Calculated properties

According to PBEsol, Cs2SN2 in R-3m has a hole eff. mass (directional harmonic avg.) of 1.748 m₀, a G_H of 9.95 GPa, a Young's modulus (Voigt–Reuss–Hill average) of 25.07 GPa, an elastic tensor component C11 of 30.75 GPa and an elastic tensor component C12 of 11.92 GPa.

At the PBEsol level, Ba3CaS4 (barium calcium sulfide) in Cmmm (remark: doubtful) shows a hole eff. mass (directional harmonic avg.) of 0.528 m₀.

According to LDA, Ga2Al2N3P in Cm (remark: doubtful: the gap is so narrow that the bands may be inverted) has a hole eff. mass (directional harmonic avg.) of 0.349 m₀.

At the r2SCAN level, MgHgSn2P4 (magnesium mercury tin phosphide) in I-4 shows a hole eff. mass (directional harmonic avg.) of 0.239 m₀.

At the EV93 level, NaLiCdO2 (sodium lithium cadmium oxide) in C2/m (remark: doubtful) shows a hole eff. mass (directional harmonic avg.) of 0.987 m₀.

According to rVV10, SrS2O6 in R3 (remark: doubtful) has a hole eff. mass (directional harmonic avg.) of 1.877 m₀.

According to r2SCAN, CdBeSe2 in Cm has a hole eff. mass (directional harmonic avg.) of 0.376 m₀, a G_H of 28.46 GPa, a Young's modulus (Voigt–Reuss–Hill average) of 74.25 GPa, a Poisson's ratio ν_H in the Hill approximation of 0.305 and a polycrystalline longitudinal elastic wave velocity v_l of 4.418 km s⁻¹.

At the r2SCAN+D3(BJ)+SOC level, Cs2AgRhCl6 (cesium silver rhodium chloride) in P-3m1 shows a hole eff. mass (directional harmonic avg.) of 3.157 m₀.

According to r2SCAN, CsRbO2 (cesium rubidium oxide) in C2221 has a hole eff. mass (directional harmonic avg.) of 4.557 m₀, a highest Γ-point phonon frequency of the simulation cell of 825.3 cm⁻¹ and an alloy formation enthalpy from the Cmce parent compounds CsO and RbO of 6.354 meV per atom.

According to r2SCAN+D3(BJ), WMoSc2Mg2O8 in C2/m (remark: not the ground state; doubtful) has a hole eff. mass (directional harmonic avg.) of 1.562 m₀.

According to AM05, TaCu3SeS2Te in Cm has a hole eff. mass (directional harmonic avg.) of 0.533 m₀ and an alloy formation enthalpy from the R3m parent compounds Cu3TaS3Te and Cu3TaSe3Te of -0.427 meV per atom.

At the AM05 level, zinc tantalate in Imm2 shows a hole eff. mass (directional harmonic avg.) of 1.562 m₀.

At the r2SCAN level, B4P2AsSb in Amm2 shows a hole eff. mass (directional harmonic avg.) of 0.244 m₀.

According to r2SCAN, LiIn2NbO6 (lithium indium niobium oxide) in R3 has a hole eff. mass (directional harmonic avg.) of 2.173 m₀.

According to HISS, FeCu2SiS4 in I-42m (remark: not the ground state) has a hole eff. mass (directional harmonic avg.) of 0.574 m₀ and a maximum local spin moment of 3.599 Bohr magnetons. In experiments on FeCu2SiS4 (Pmn21), the ordered moment is 2.9 μB (for Fe, 2 K, neutron powder diffraction).

According to PBEsol, BiIrLiAsO6 in R3 (remark: doubtful) has a hole eff. mass (directional harmonic avg.) of 3.397 m₀.